At the DFT (PBEsol) level, the (110) surface plane of strontiofluorite (SrF<sub>2</sub>) (10.2 Å thick layer) shows an ionization energy of 6.47 eV. Experiment gives SrF2 (Fm-3m) an ionisation energy of 10.96 eV (printed as work function, Fermi energy plus half the gap).

At the PBE+D3(BJ) level, a sheet of WMoS4 in Cm (1 layer) shows an ionization energy of 5.78 eV.

According to DFT (PBE), the (110) surface plane of half-Heusler TiPtGe in F-43m, No. 216 (10.5 Å thick layer) has an ionization energy of 4.22 eV.

At the rev-vdW-DF2 level, a sheet of ReSSe in P-1 (2 layers) shows an ionization energy of 5.43 eV.

According to hybrid DFT (HSE06), substitutional Zn on the B site in a sheet of AlBN2 (site fraction 1/8) has an ionization energy of 6.24 eV.

At the DFT (r2SCAN) level, the (110) surface of AgInTe2 in I-42d (4.5 Å film) shows an ionization energy of 5.66 eV.

According to hybrid DFT (HSE06), a sheet of SnPtS4 in P2/m (1 layer) has an ionization energy of 6.76 eV.

According to DFT (PBEsol), the (100) surface plane of SrCa<sub>2</sub>MgPb<sub>2</sub> in Pmn2<sub>1</sub>, No. 31 (5.1 Å thick layer) has an ionization energy of 1.71 eV.

According to DFT (PBE), a freestanding sheet of TiSSe in P6<sub>3</sub>mc, No. 186 (2-layer) (remark: doubtful) has an ionization energy of 6.19 eV.

According to DFT (PBEsol), the (100) surface plane of RuPdGe<sub>2</sub> in P2<sub>1</sub>, No. 4 (9.8 Å thick layer) has an ionization energy of 4.47 eV.

At the rev-vdW-DF2 level, a neutral S vacancy (site 2 of 3) in a sheet of Sn3SiS8 (24-atom cell) (remark: doubtful) shows an ionization energy of 6.08 eV.

At the DFT (PBE) level, the (11-20) surface plane of Si<sub>2</sub>CGe in P3m1, No. 156 (7.1 Å thick layer) shows an ionization energy of 4.73 eV.

According to DFT (r2SCAN), the (110) surface plane of ordered RbCl<sub>0.5</sub>Br<sub>0.5</sub> in P4/mmm, No. 123 (11.6 Å thick layer) has an ionization energy of 5.65 eV.

According to DFT (PBEsol), the (100) surface plane of BaFe<sub>2</sub>PAs in I4mm, No. 107 (3.8 Å thick layer) (remark: doubtful) has an ionization energy of 4.36 eV.

According to hybrid DFT (HSE06), the (010) surface plane of Pb<sub>6</sub>SeS<sub>5</sub> in C2/m, No. 12 (19.2 Å thick layer) has an ionization energy of 4.71 eV.

According to DFT (PBEsol), the (010) surface plane of Ga<sub>2</sub>AlN<sub>3</sub> in Imm2, No. 44 (9.5 Å thick layer) has an ionization energy of 5.93 eV.

According to AM05, the (11-20) surface plane of ordered CdS<sub>0.75</sub>Te<sub>0.25</sub> in R-3m, No. 166 (7.8 Å thick layer) has an ionization energy of 4.98 eV.

According to PBE+D3(BJ), a sheet of InGaSe2 in P63mc (4 layers) (remark: doubtful) has an ionization energy of 5.00 eV.

At the DFT (PBE) level, the (100) surface plane of α-cristobalite SiO<sub>2</sub> (7.6 Å thick layer) shows an ionization energy of 7.99 eV. As measured, SiO2 (amorphous) has an ionisation energy of 9.4 eV.

According to rSCAN, the (010) surface plane of Nb<sub>2</sub>O<sub>5</sub> in Pmmn, No. 59 (19.3 Å thick layer) has an ionization energy of 6.14 eV. Measurements on Nb2O5 (phase not stated) find an ionisation energy of 7.79 eV.

According to PBE+D3(BJ), the (11-20) surface plane of w-InN (7.1 Å thick layer) has an ionization energy of 5.29 eV.

At the DFT-LDA level, the (110) surface of zinc-blende InP in F-43m (12.5 Å film) shows an ionization energy of 5.35 eV. Measurements on it find an ionisation energy of 5.85 eV ((110) face, photoemission).

According to DFT (PBEsol), the (11-20) surface plane of Mg<sub>3</sub>P<sub>2</sub> in P-3m1, No. 164 (8.3 Å thick layer) has an ionization energy of 4.38 eV.

According to DFT (PBE), the (11-20) surface plane of ordered Sc<sub>0.5</sub>Ga<sub>0.5</sub>N in P3m1, No. 156 (6.8 Å thick layer) has an ionization energy of 4.43 eV.

According to DFT (r2SCAN), the (11-20) surface plane of 9R-ZnS (5.8 Å thick layer) has an ionization energy of 6.44 eV. As measured, ZnS (phase not stated) has an ionisation energy of 7.5 eV (photothreshold).

At the DFT (PBEsol) level, the (010) surface plane of Mg<sub>3</sub>ZnCd<sub>2</sub>Te<sub>6</sub> in Cm, No. 8 (13.6 Å thick layer) shows an ionization energy of 5.52 eV.

According to HSE06@PBE, the (100) surface of Ga2Al3P2As3 in Imm2 (6.0 Å film) has an ionization energy of 5.79 eV.

At the DFT-LDA level, a freestanding sheet of ordered SnS<sub>1.5</sub>Se<sub>0.5</sub> in Cm, No. 8 (2-layer) (remark: doubtful) shows an ionization energy of 6.44 eV.

According to DFT (PBEsol), a freestanding sheet of ordered GaTe<sub>0.5</sub>Se<sub>0.5</sub> (remark: doubtful) has an ionization energy of 5.43 eV.

According to PBE+D3(BJ), the (100) surface plane of In<sub>2</sub>Ga<sub>3</sub>PAs<sub>4</sub> in I-4m2, No. 119 (6.1 Å thick layer) has an ionization energy of 4.92 eV.

At the HSE06+D3(BJ) level, a sheet of rhombohedral Sb2Se3 in R-3m (1 layer) shows an ionization energy of 5.73 eV. When Sb2Se3 (orthorhombic, Pbnm setting, Pnma) is measured, the ionisation energy is 5.13 eV ((100) face, XPS valence band edge and secondary electron cut-off).

According to DFT-LDA, a sheet of WMoSe4 in C2/m (1 layer) has an ionization energy of 5.65 eV.